Simulation summary

[PBEsol] LaSc3O6 [R3]: VRH shear modulus G = 71.11 GPa, Hill-averaged Young's modulus = 185.6 GPa, C11 = 289.7 GPa, C12 = 138.7 GPa, C13 = 99.99 GPa
[PET-OMat-S (machine-learned potential)] CdCo3N [#221]: mean atomic volume = 11.4 Å3/atom [experiment: volume = 11.34 Å³/atom (diffraction)]
[PBEsol+DMFT] MnNi [P4/mmm], on the lattice of MnCu: largest screened d-shell local moment in the paramagnetic phase = 3.561 μ_B, largest instantaneous d-shell moment m_inst = 3.713 μ_B
[HSE06] AlP [#136]: theoretical bandgap = 2.51 eV [experiment: AlP (zincblende, F-43m): band gap = 2.42 eV (300 K, indirect)]
[r2SCAN] SnTiZr2S6Se2 [#8] (remark: doubtful: it includes the strain energy of another functional's geometry): ZrTiS3Se–ZrSnS3Se mixing energy (P3m1 endmembers as reference) = 23.70 meV per atom
[HSE06] Hf2WS2Se4 [#5] (remark: doubtful: it includes the strain energy of another functional's geometry): E_f = -1.07 eV/atom
[PBEsol] GdCuO2 [P63/mmc], at 3 GPa (remark: without LO-TO splitting): highest-frequency Γ mode without LO–TO splitting = 741 cm^-1
[OFR2] Ta3NbRh4In2 [Amm2]: electronic density of states near the Fermi level (within about 0.2 eV) = 0.755 states/eV per atom
[r2SCAN] ordered Sn0.4Si0.4Ge0.2 [#160]: electronic density of states near the Fermi level (within about 0.4 eV) = 0.046 states/eV per atom, highest Gamma-point phonon wavenumber of the calculated cell = 407.9 cm^-1, Sn2Si3–Sn2Ge3 mixing energy (R3m endmembers as reference) = 10.18 meV per atom
[r²SCAN+rVV10] Co2AuAgSr2Si4 [#21]: mean atomic volume = 18.0 Å3/atom
[HSE12] MoCr2Nb2Ta [#65] (remark: without LO-TO splitting): highest-frequency Γ mode without LO–TO splitting = 285 cm^-1
[HSE06+D3] BeS [P-3m1], on the lattice of BeSe (remark: without LO-TO splitting): highest-frequency Γ mode without LO–TO splitting = 545 cm^-1
[HSE06] Ag2AlAsS4 [P1], +2.4% biaxial strain in the (001) plane, other dimensions held: theoretical bandgap = 2.06 eV
[PBEsol] ZnAl2SeTe3 [P1]: lowest optical-branch frequency at the BZ center (negative for an imaginary mode) = 62.13 cm^-1
[SevenNet-l3i5 (machine-learned potential)] Au3Ag2 [C2/m], +1.2% biaxial strain in the (001) plane: mean atomic volume = 18.2 Å3/atom
[WC] ZrPtNi4 [F-43m], at 7.5 GPa: electronic density of states near the Fermi level (within about 0.2 eV) = 1.024 states/eV per atom
[PET-MAD-S 1.6 (machine-learned potential)] ordered CaAuAgSi1.5Ge0.5 [#5]: incompressibility = 86 GPa
[PBEsol] RuMoW2 [#225], on the lattice of Nb2MoRu: lowest optical-branch frequency at the BZ center (negative for an imaginary mode) = -72.77 cm^-1
[PBEsol+D3] Ni2In-type Mg2Si: electronic density of states near the Fermi level (within about 0.2 eV) = 0.373 states/eV per atom
[PBEsol] AgPtIn2 [#123]: E_f = -0.19 eV/atom
[AM05] Ti3Zn2Ge [P4/mmm]: net magnetic moment μ = 0.00 μB per atom
[r2SCAN] InAl2B2N5 [Imm2]: mean atomic volume = 9.2 Å3/atom
[PBEsol] Be4IrAl [F-43m]: CBM effective mass = 0.21 m_e
[r2SCAN] MgCdSTe [R3m], -1% biaxial strain in the (0001) plane: strain-induced change in total energy = 1.716 meV per atom, average in-plane normal stress (+ tensile, − compressive) = -0.879 GPa